{"formula": "RbMnTe2", "sg": "I-4m2", "xc": "PBEsol", "computed band gap [eV]": 0.0}
{"formula": "(100) Cu5In3O4 surface", "sg": "#3", "case": "9.0 Å film", "xc": "PBEsol", "computed band gap [eV]": 0.0}
{"formula": "LaYTe6", "sg": "Amm2", "case": "sheet, 2 layers", "xc": "PBE", "computed band gap [eV]": 0.0}
{"formula": "Ti4InC2Sb", "sg": "P-6m2", "case": "(11-20) surface, 4.8 Å film", "xc": "PBE", "computed band gap [eV]": 0.0}
{"formula": "NbSc", "sg": "#187", "xc": "PBEsol", "computed band gap [eV]": 0.0}
{"formula": "BiSbSTe2", "sg": "#160", "xc": "PBE+D4", "computed band gap [eV]": 0.4}
{"formula": "(001) AlGaCu2O4 surface", "sg": "#58", "case": "7.3 Å film", "xc": "HSEsol", "computed band gap [eV]": 2.4, "lab value": "bulk CuAl0.5Ga0.5O2 (alloy, R-3m): band gap 2.84 eV (optical absorption)"}
{"formula": "(010) WNbO4 surface", "sg": "#65", "case": "14.1 Å film", "xc": "PBEsol", "computed band gap [eV]": 0.0}
{"formula": "MnP (manganese monophosphide)", "sg": "#62", "case": "(001) surface, 11.6 Å film", "xc": "PBE", "remark": "doubtful", "computed band gap [eV]": 0.0, "lab value": "bulk MnP (Pnma): band gap 0 eV (a metal, no gap)"}
{"formula": "(100) GaInSTe surface", "sg": "#31", "case": "6.1 Å film", "xc": "LDA", "remark": "doubtful", "computed band gap [eV]": 0.3}
{"formula": "(100) RuMnLaSi2 surface", "sg": "#119", "case": "8.1 Å film", "xc": "PBEsol", "computed band gap [eV]": 0.0}
{"formula": "SnSiC2", "sg": "P63mc", "case": "(11-20) surface, 5.0 Å film", "xc": "PBE0@PBE", "remark": "doubtful: the step to a band edge, which was taken from another method's bands, may not hold here", "computed band gap [eV]": 1.3}
{"formula": "NbScSi2", "sg": "#31", "xc": "rVV10", "computed band gap [eV]": 0.0}
{"formula": "(010) GeSi7 surface", "sg": "#35", "case": "19.0 Å film, hydrogen-capped", "xc": "HSE06@PBE", "computed band gap [eV]": 1.0}
{"formula": "(110) zinc-blende carborundum surface", "case": "6.2 Å film, hydrogen-capped", "xc": "HSE06@PBE", "computed band gap [eV]": 3.4, "lab value": "bulk SiC (3C, F-43m): band gap 2.2 eV (298 K)"}
{"formula": "Bi2Te3 (dibismuth tritelluride)", "sg": "#166", "case": "2D form, 1 layer", "xc": "PBEsol", "computed band gap [eV]": 1.0, "lab value": "Bi2Te3 (rhombohedral tetradymite, R-3m): band gap 0.14 eV (film, 10 layers, 300 K, ARPES)"}
{"formula": "(001) BiNaO2 surface", "sg": "#15", "case": "7.2 Å film", "xc": "HSE06@PBE", "computed band gap [eV]": 2.2}
{"formula": "Hf3S5Te", "sg": "Cm", "case": "sheet, 2 layers", "xc": "r²SCAN+rVV10", "remark": "doubtful: so small a gap may close between the k-points", "computed band gap [eV]": 0.1}
{"formula": "Ag4Br3Cl", "sg": "#221", "xc": "TPSS", "computed band gap [eV]": 0.8}
{"formula": "(010) RuCoNa2O4 surface", "sg": "#12", "case": "6.1 Å film", "xc": "PBE", "remark": "doubtful: the gap is so narrow that the bands may be crossed or inverted", "computed band gap [eV]": 0.0}
{"formula": "Sn3S2Se4", "sg": "#8", "case": "2D form, 1 layer", "xc": "HSE06@PBE", "computed band gap [eV]": 1.5}
{"formula": "Li4TaBiNb2O12", "sg": "R3", "xc": "PBE", "computed band gap [eV]": 2.0}
{"formula": "(11-20) Ga3PAsSb surface", "sg": "#156", "case": "6.1 Å film", "xc": "HSE06", "computed band gap [eV]": 0.8}
{"formula": "(001) Al4GeO8 surface", "sg": "#12", "case": "22.8 Å film", "xc": "HSE06@PBE", "computed band gap [eV]": 3.7}
{"formula": "brucite (MgH2O2)", "case": "2D form, 1 layer", "xc": "HSE06@PBE", "computed band gap [eV]": 5.0}
{"formula": "Al2Ti4CN", "sg": "#164", "xc": "PBEsol", "computed band gap [eV]": 0.0}
{"formula": "Ga4P3As", "sg": "Amm2", "xc": "PBEsol0", "computed band gap [eV]": 2.6, "lab value": "GaP0.75As0.25 (alloy, F-43m): band gap 2.12 eV (300 K, indirect, single-crystal epitaxial film, optical measurement)"}
{"formula": "zinc-blende ZnSe", "sg": "F-43m", "case": "(110) surface, 15.9 Å film", "xc": "HSE06@PBE", "computed band gap [eV]": 2.6, "lab value": "bulk ZnSe (zincblende, F-43m): band gap 2.7 eV (298 K)"}
{"formula": "AlV3", "sg": "Fm-3m", "xc": "PBEsol", "computed band gap [eV]": 0.0, "lab value": "AlV3 (A15, Pm-3n): band gap 0 eV (a metal, no gap)"}
{"formula": "(001) orthorhombic perovskite barium zirconium trisulfide surface", "case": "10.4 Å film", "xc": "HSE06@PBE", "computed band gap [eV]": 2.1, "lab value": "bulk BaZrS3 (Pnma): band gap 1.92 eV (single crystal, 295 K, band-to-band photoluminescence)"}
{"formula": "chalcopyrite magnesium silicon arsenide", "sg": "#122", "xc": "HSE06@PBE", "computed band gap [eV]": 1.7, "lab value": "optical gap 1.83 eV (at an unstated temperature)"}
{"formula": "paralaurionite (HPbOCl)", "xc": "LDA", "computed band gap [eV]": 2.7}